Within DFT (PBEsol), a Sc(Ti) center in anatase titania (space group I41/amd) (1-in-10 replacement) is found to have a theoretical maximum gap around the Fermi energy of 2.238 eV and a theoretical HOMO-LUMO energy gap ΔEHL of 0.000 eV. Experiment gives undoped TiO2 (anatase, I41/amd) a band gap of 3.23 eV.
Within DD-r²SCANH, ZrTiGe2O8 (space group P2) is found to have a theoretical maximum gap around the Fermi energy of 4.995 eV and a theoretical HOMO-LUMO energy gap ΔEHL of 4.995 eV.
Within hybrid DFT (HSE06), a neutral Ge vacancy in HfGe2SiO8 (space group C2/m) (24-atom cell) is found to have a theoretical maximum gap around the Fermi energy of 2.163 eV, a theoretical HOMO-LUMO energy gap ΔEHL of 1.920 eV, a net μ_spin per cell of 4 Bohr magnetons and a maximum site-projected spin moment of 0.791 Bohr magnetons.
An In(Te) center in Rb2TeCl6 (rubidium hexachlorotellurate) (space group I4/m) (1-in-4 replacement) was studied in hybrid DFT (HSE06) (remark: doubtful: the k-mesh, or the interpolation on it, may be too coarse), where its theoretical maximum gap around the Fermi energy equals 2.975 eV. In experiments on undoped Rb2TeCl6 (Fm-3m), the optical gap is 2.38 eV (300 K, diffuse reflectance).
Within hybrid DFT (HSE06), Zn2SiO4 (zinc silicate) (space group I-42d) is found to have a theoretical maximum gap around the Fermi energy of 4.688 eV and a theoretical HOMO-LUMO energy gap ΔEHL of 4.688 eV. In the lab, Zn2SiO4 (willemite, R-3) shows a band gap of 5.4 eV.
In2S3 (space group R-3c) was studied in DFT (r2SCAN), where its theoretical maximum gap around the Fermi energy equals 1.011 eV and its theoretical HOMO-LUMO energy gap ΔEHL equals 1.011 eV. Measurements on In2S3 (I41/amd) find a band gap of 2.1 eV.
AlTiNbO6 (space group Cc) was studied in hybrid DFT (HSE06), where its theoretical maximum gap around the Fermi energy equals 4.866 eV and its theoretical HOMO-LUMO energy gap ΔEHL equals 4.866 eV.
Within hybrid DFT (HSE06), Ga2SeTe2 (space group Cm) is found to have a theoretical maximum gap around the Fermi energy of 1.954 eV and a theoretical HOMO-LUMO energy gap ΔEHL of 1.954 eV. When Ga2SeTe2 (defect zincblende with ordered vacancy planes, F-43m) is measured, the band gap is 1.22 eV (optical transmission and reflectance).
Within RS-DDH, a neutral V(Ga) center (site 5 of 8) in Ga8P7As (space group P1) (cell size N_atoms = 32) is found to have a theoretical maximum gap around the Fermi energy of 1.519 eV and a theoretical HOMO-LUMO energy gap ΔEHL of 0.000 eV.
Within DFT (r2SCAN), a vanadium-for-niobium substitution in wolframite-type scandium niobate (12.5% V doping) is found to have a theoretical maximum gap around the Fermi energy of 2.970 eV and a theoretical HOMO-LUMO energy gap ΔEHL of 2.970 eV. In experiments on undoped ScNbO4 (monoclinic wolframite-type, P2/c), the band gap is 4.8 eV (powder, UV-vis diffuse reflectance).
Within hybrid DFT (HSE06), Na substituting for Sr in SrCa3O4 (space group Pm-3m) (1 in 4) (remark: doubtful: the run may have ended in a false, metastable or unconverged electronic or spin state) is found to have a theoretical maximum gap around the Fermi energy of 4.679 eV and a maximum site-projected spin moment of 0.144 Bohr magnetons.
Within DFT (r2SCAN), a Se(N) center (3-fold site) in CaN6 (space group Fddd) (2.08% Se doping) is found to have a theoretical maximum gap around the Fermi energy of 1.320 eV and a theoretical HOMO-LUMO energy gap ΔEHL of 1.320 eV.
In2AlPSb2 (space group Cm) was studied in DD-RSH-CAM, where its theoretical maximum gap around the Fermi energy equals 0.678 eV and its theoretical HOMO-LUMO energy gap ΔEHL equals 0.678 eV.
A neutral Al vacancy (site 1 of 2) in Ga3Al2As4Sb (space group Cm) (30-atom cell) was studied in DD-RSH-CAM (remark: doubtful: the moment doesn't fit the electron count, so bands are partly filled on this k-mesh), where its theoretical maximum gap around the Fermi energy equals 1.045 eV, its theoretical HOMO-LUMO energy gap ΔEHL equals 0.000 eV, its net μ_spin per cell equals 0.750 Bohr magnetons and its maximum site-projected spin moment equals 0.273 Bohr magnetons.
Within hybrid DFT (HSE06), a Mn(In) center in chalcopyrite copper indium telluride (25% Mn doping) (remark: doubtful: the moment doesn't fit the electron count, so bands are partly filled on this k-mesh) is found to have a theoretical maximum gap around the Fermi energy of 0.801 eV, a theoretical HOMO-LUMO energy gap ΔEHL of 0.000 eV, a net μ_spin per cell of 4.25 Bohr magnetons and a maximum site-projected spin moment of 4.441 Bohr magnetons. Experiment gives undoped CuInTe2 (chalcopyrite, I-42d) a band gap of 0.96 eV (300 K).
Within DFT (PBEsol), a Mg(Be) center in K2SrBe2F8 (space group R-3m) (1-in-8 replacement) is found to have a theoretical maximum gap around the Fermi energy of 6.991 eV and a theoretical HOMO-LUMO energy gap ΔEHL of 6.991 eV.